Simulation summary

Experiment gives LiOH (P4/nmm) a = 3.56 Å (PbO type). With rVV10, we obtain for LiOH (anhydrous lithium hydroxide) [P4/nmm] a lattice constant a of 3.529 Å and a lattice constant c of 4.243 Å. Measurements on HfPtSn (F-43m) find a = 6.31 Å (diffraction). With r2SCAN0, we obtain for half-Heusler HfPtSn a lattice constant a of 6.317 Å. When Li2PbGeS4 (I-42m) is measured, a = 6.522, c = 7.76 Å (tetragonal, 173 K). With r2SCAN+rVV10, we obtain for Li2PbGeS4 [I-42m] a lattice constant a of 6.508 Å and a lattice constant c of 7.777 Å. Experiment gives Cs2Ba3(P2O7)2 (P212121) a = 9.017, b = 9.606, c = 18.689 Å (296 K, diffraction, on the paper's own axes). With optB86b-vdW, we obtain for Cs2Ba3(P2O7)2 [P212121] a lattice constant a of 9.004 Å, a lattice constant b of 9.554 Å and a lattice constant c of 18.757 Å. With LDA, we obtain for CaTaO2N [Pmc21] a lattice constant a of 7.691 Å, a lattice constant b of 5.474 Å and a lattice constant c of 5.597 Å. Measurements on PtCu3 (Pm-3m) find a = 3.68 Å (cP4). With r2SCAN+D3, we obtain for PtCu3 [Pm-3m] a lattice constant a of 3.660 Å. Measurements on Ni2SiO4 (Fd-3m) find a = 8.042 Å (spinel, X-ray powder diffraction). With rev-vdW-DF2, we obtain for Ni2SiO4 (dinickel orthosilicate) [Fd-3m] a lattice constant a of 8.079 Å. Experiment gives Sc5Pb3 (P63/mcm) a = 8.467, c = 6.158 Å (diffraction). Calculations on Sc5Pb3 [P63/mcm] with r2SCAN0 yield a lattice constant a of 8.465 Å and a lattice constant c of 6.182 Å. When CuCl (F-43m) is measured, a = 5.41 Å (zincblende (B3), 298 K). With vdW-DF-cx, we obtain for zinc-blende CuCl [F-43m] a lattice constant a of 5.326 Å. In the lab, Tl2CdSnSe4 (I-42m) shows a = 8.049, c = 6.857 Å (polycrystal, powder X-ray diffraction). With LDA, we obtain for Tl2CdSnSe4 [I-42m] a lattice constant a of 7.848 Å and a lattice constant c of 6.724 Å. Experiment gives BaBr2 (Pnma) a = 8.276, b = 4.956, c = 9.919 Å (quoted from Brackett et al., on the paper's own axes). With PBEsol, we obtain for orthorhombic BaBr2 [Pnma] a lattice constant a of 8.153 Å, a lattice constant b of 4.902 Å and a lattice constant c of 9.830 Å. Measurements on CuGaSe2 (I-42d) find a = 5.618, c = 11.01 Å (chalcopyrite, 298 K). Calculations on chalcopyrite CGSe [I-42d] with PBE yield a lattice constant a of 5.672 Å and a lattice constant c of 11.260 Å.